First-principles data

## MnPS3 [C2/m]
DFT-HSE06 results
calculated minimum direct band gap: 3.00 eV
expt.: band gap 2.94 eV (layered MPS3 structure, 5 K, optical)

## AlF₆Y [R-3, No. 148]
DFT-HSE06 results
calculated E_gap: 9.9 eV

## NaSi [P-43n]
DFT-r2SCAN results
formation energy per atom: -0.1 eV/atom

## BiK₆Sb [Fm-3m, No. 225]
DFT-r2SCAN results
total magnetic moment per atom: 0.0 μB/atom